Crystal & Symmetry & System & Theory & Remark & Ionization potential [eV] & observed \\
\hline
rock salt SrTe & #225 & (110)-oriented surface, 9.4 Å film & HSEsol & - & 4.8 & - \\
InGa2AlAs4 & #160 & (11-20)-oriented surface, 4.1 Å film & DFT (PBE) & - & 5.3 & - \\
ZrSSe & #74 & (110)-oriented surface, 10.7 Å film & DFT (PBEsol) & - & 5.8 & - \\
γ-SnF2 & - & (001)-oriented surface, 10.2 Å film & LAK & - & 5.6 & - \\
sphalerite ZnSe & - & (110)-oriented surface, 10.0 Å film & PBEsol+D3(BJ) & - & 5.8 & ionisation energy = 6.82 eV ((110) face) \\
InBiGaAlSb4 & #82 & (100)-oriented surface, 15.9 Å film & HSE03 & doubtful: the cell's symmetry or starting geometry may have kept it from a lower structure & 4.6 & - \\
Mo2Te3S & #8 & 2D sheet, 2 layers & rVV10 & doubtful & 4.4 & - \\
NaNO2 & #44 & (110)-oriented surface, 15.2 Å film & revTPSS & - & 5.7 & - \\
InGaSe2 & #156 & 2D sheet, 3 layers & PBE0@PBE & doubtful & 6.4 & - \\
GeSiO4 & #65 & (010)-oriented surface, 15.3 Å film & PBE+D3(BJ) & - & 7.6 & - \\
BaHCl & - & (100) surface slab, about 9 Å thick, with Pb for the outermost Ba & PBE+D3(BJ) & - & 5.0 & - \\
beta-Ag2Te & - & (001)-oriented surface, 3.9 Å film & RPBE & - & 3.8 & - \\
SnGe4SeTe4 & #160 & (11-20)-oriented surface, 6.3 Å film & DFT (PBEsol) & - & 4.7 & - \\
CaO & - & (001) film, about 14 Å thick, with Mg for the outermost Ca & DFT (PBE) & - & 5.4 & - \\
ZnCd3Se4 & #121 & 2D sheet, 2 layers & HSE06@PBE & - & 6.4 & - \\
Ga2AlP2As & #119 & (100)-oriented surface, 3.9 Å film & r2SCAN meta-GGA & - & 5.7 & - \\